Simulation summary

Within DFT (PBEsol), HfTi<sub>2</sub>Nb<sub>3</sub>C<sub>5</sub>N (space group Cm) is found to have a mean distance from N to its 6 nearest neighbours of 2.226 Å and a mean distance from C to its 6 nearest neighbours of 2.206 Å.
The (100) surface of TaNbC2 (space group C2/m) (4.4 Å film) was studied in DFT (PBEsol), where its mean distance to the nearest neighbour equals 2.134 Å, its distance between the film's outermost nuclei equals 2.326 Å and its shortest distance between two atoms equals 2.099 Å.
The (010) face of orthorhombic BaH<sub>2</sub> (10.3 Å thin film) was studied in optB88-vdW (remark: doubtful: it includes the strain energy of another functional's geometry), where its surface energy equals 0.64 J/m².
The (010) face of Na<sub>2</sub>Bi<sub>2</sub>S<sub>3</sub>Te (space group Cm) (4.2 Å thin film) was studied in PBE0@PBE, where its electron affinity equals 2.31 eV.
The (11-20) face of CuPt-ordered InGaP<sub>2</sub> (space group R3m) (7.9 Å thin film) was studied in DFT (PBEsol), where its ionization energy equals 5.06 eV.
CsKAs<sub>2</sub>F<sub>12</sub> (space group P-1) was studied in r2SCAN meta-GGA (remark: doubtful: it includes the strain energy of another functional's geometry), where its formation energy equals -2.65 eV per atom.
Within r2SCAN meta-GGA, a sheet of SnPtSe4 is found to have an ionization energy of 5.82 eV.
Within HSE06@PBE, a 2D slab of CdI2-type MgBr<sub>2</sub> (space group P-3m1) (1-layer) is found to have a calculated smallest direct gap of 6.029 eV. As measured, bulk MgBr2 (P-3m1) has a band gap of 8.2 eV.
BiSb<sub>3</sub>Se<sub>2</sub>Te<sub>2</sub>S<sub>2</sub> (space group Cm) was studied in PBE+D3(BJ), where its energy of mixing from BiSb3Se2Te4 and BiSb3Se2S4 in the Cm structure equals 34.56 meV/atom.
A 2D slab of Ga<sub>2</sub>TeSe was studied in DFT (PBE) (remark: doubtful), where its ionization energy equals 5.59 eV.
The (10-10) face of W<sub>2</sub>AlN (space group P6<sub>3</sub>/mmc) (4.9 Å thin film) was studied in r2SCAN meta-GGA, where its work function equals 4.53 eV.
Within HSE06 hybrid DFT, a Se<sub>Br</sub> center in RbPb<sub>2</sub>PBr<sub>2</sub> (space group P-6m2) (dopant: Se, 12.5%) is found to have a calculated gap between filled and empty levels of 0.000 eV.
The (110) face of Ti<sub>2</sub>CN (space group P4/mmm) (6.4 Å thin film) was studied in DFT (PBEsol), where its density of states within about 0.2 eV of the Fermi level equals 0.307 states/eV per atom.
Within DFT (PBEsol), the (100) face of Li<sub>2</sub>AgF<sub>6</sub> (space group P4<sub>2</sub>/mnm) (9.5 Å thin film) is found to have an electron affinity of 8.53 eV.
The (110) surface of ZrPtSi (space group F-43m) (6.4 Å film) was studied in DFT (PBEsol), where its surface energy equals 2.19 J/m².
The (010) face of NiAl<sub>3</sub> (space group C2/m) (6.9 Å thin film) was studied in DFT (PBE), where its work function equals 4.17 eV.
The (11-20) face of WC-type NbN (5.9 Å thin film) was studied in DFT (PBEsol), where its work function equals 4.09 eV. When NbN (phase not stated) is measured, the work function is 3.92 eV.
Within DFT (PBE), F substituting for O in alpha-quartz SiO2 (space group P3121) (1 in 18) is found to have a lattice constant c of 5.397 Å, a mean distance from the doped site to its 2 nearest neighbours of 2.095 Å and a change in volume per atom of 6.170 %.
The (100) face of AlB<sub>2</sub>N<sub>3</sub> (space group Imm2) (8.2 Å thin film) was studied in LAK, where its ionization energy equals 5.91 eV.
Within HSE06@PBE, a N<sub>O</sub> center (3-fold site) in polar orthorhombic ZrO<sub>2</sub> (1/16 substitution) is found to have a calculated gap between filled and empty levels of 2.618 eV and a net spin moment of the cell of 1 μB.
Within HSE06 hybrid DFT, a neutral S vacancy (next to 3 Hg and 1 Zn) in HgZnS2 (space group R3m) (28-atom cell) is found to have a calculated widest gap near the Fermi level of 2.362 eV and a calculated gap between filled and empty levels of 2.362 eV.
Zr<sub>4</sub>TiN<sub>5</sub> (space group R-3m) was studied in r2SCAN meta-GGA, where its density of states within about 0.4 eV of the Fermi level equals 0.345 states/eV per atom.
A neutral Pt<sub>Al</sub> center in Pt<sub>5</sub>AlP (space group P4/mmm) (28-site supercell) was studied in DFT (PBEsol), where its mean outward shift of the defect site's first shell of neighbours equals 0.024 Å and its largest shift of a host atom equals 0.075 Å.
Within r2SCAN+rVV10, a 2D slab of TaWMo<sub>2</sub>S<sub>8</sub> (space group Cm) (1-layer) (remark: doubtful: it includes the strain energy of another functional's geometry) is found to have a formation energy of -1.01 eV per atom.
A neutral Ni<sub>Cu</sub> center in L10 NiCu (32-site supercell) was studied in DFT (PBEsol) (remark: doubtful), where its density of states within about 0.4 eV of the Fermi level equals 1.147 states/eV per atom, its spin polarisation near the Fermi level equals -19.44 % and its net spin moment of the cell equals 3.104 μB.
Within PET-OMAD-S (machine-learned potential), a neutral V<sub>Sr</sub> center (8-fold site) in Sr<sub>3</sub>Ir<sub>2</sub>O<sub>7</sub> (space group Ccce) (48-atom cell, chemical potentials of the pure elements) is found to have a formation energy of 5.74 eV.
ST12 Si was studied in DFT (PBEsol), where its volume equals 17.8 Å³ per atom. Measurements on Si (Fd-3m) find a volume of 20.02 Å³/atom (298 K, diffraction).
Within r2SCAN meta-GGA, the (11-20) surface of MgSiN2 (space group P3m1) (10.8 Å film) is found to have a surface energy of 0.93 J/m².
Within DFT (PBE), the (010) face of MnIrSi (space group Pnma) (3.9 Å thin film) is found to have a mean distance to the nearest neighbour of 2.445 Å, a distance between the film's outermost nuclei of 2.399 Å and a shortest distance between two atoms of 2.372 Å.
An Al<sub>In</sub> center in In (space group I4/mmm) (1/27 substitution) was studied in DFT (PBE), where its density of states within about 0.4 eV of the Fermi level equals 0.416 states/eV per atom.
Within DFT (PBEsol), a neutral Ti vacancy (VTi) in TiZnTe4 (space group P2/m) (24-atom cell, μ_i = μ_i(pure element)) is found to have a formation energy of 2.90 eV.
The (001) surface of GaBi (space group P4/nmm) (18.8 Å film) was studied in DFT (PBEsol) (remark: doubtful), where its density of states within about 0.2 eV of the Fermi level equals 0.299 states/eV per atom.